ordered Si0.5Ge0.5 (R-3m, No. 166), +1.5% biaxial strain in the (0001) plane, other dimensions held by B1WC -> calculated bandgap 1.04 eV; vs experiment: Si0.5Ge0.5 (alloy, amorphous): optical gap = 1.43 eV (film, hydrogenated a-Si,Ge:H, about 50 at.% Ge, magnetron sputtered, Tauc plot)
Cd3ZnS3Te (Pm), -1% biaxial strain in the (010) plane by Stillinger-Weber (force field) -> elastic strain energy 1.987 meV/atom, mean in-plane stress (negative in compression) -1.250 GPa
LaNi2PN (Cmcm, No. 63) by optB86b-vdW (remark: doubtful: it includes the strain energy of another functional's geometry) -> E_form -0.96 eV per atom
WO3 (Pbcn, No. 60), -0.5% uniaxial strain along [100] by r²SCAN (remark: doubtful: the cells may differ in a second way, such as a distortion that only some of them made, so their differences needn't come from the stated change) -> volume per atom 13.8 A^3/atom; vs experiment: unstrained WO3 (P21/c): volume = 13.24 Å³/atom (diffraction)
ZrCr2Mn (F-43m, No. 216) by r²SCAN (remark: doubtful: a missing or small moment may come from starting with too little spin, or none) -> E_form 0.42 eV per atom
RbKPdBr4 (Pmmm), at 6 GPa by HSE -> longest K–X distance (X = first-shell neighbor) 3.150 angstrom, change in cell volume -24.28 %
MoPt2Co (P4/mmm, No. 123) by HSE -> total magnetic moment per atom 0.59 Bohr magnetons per atom
Ta3Al2 (P4/mbm, No. 127) by PET-MAD-S 1.6 (machine-learned potential) -> volume per atom 16.8 A^3/atom